* Ga2PN (P-4m2): PBE min. optical phonon freq. at Γ (imag. as negative) 126.3 1/cm
* WS2 (P63/mmc), -1% biaxial strain in the (0001) plane: PBE+D3(BJ) min. optical phonon freq. at Γ (imag. as negative) 30.64 1/cm, direction-averaged optical dielectric constant 11.54, directionally averaged long-wavelength refractive index 3.397 [measured: unstrained WS2 (3R, R3m): electronic permittivity 6.8 (along c, from reflectance at 0.83 um, at liquid-nitrogen temperature); unstrained WS2 (layered, uniaxial, P63/mmc): refractive index 2.44 (at 1550 nm, along c, spectroscopic ellipsometry)]
* Ga2YN3 (Cmcm), in the unit cell of YSc2N3: MACE-MPA-0 (machine-learned potential) min. optical phonon freq. at Γ (imag. as negative) -257.9 1/cm
* Pt3W (I4/mmm), -1.5% biaxial strain parallel to (001): PET-OMat-S (machine-learned potential) min. optical phonon freq. at Γ (imag. as negative) 109.8 1/cm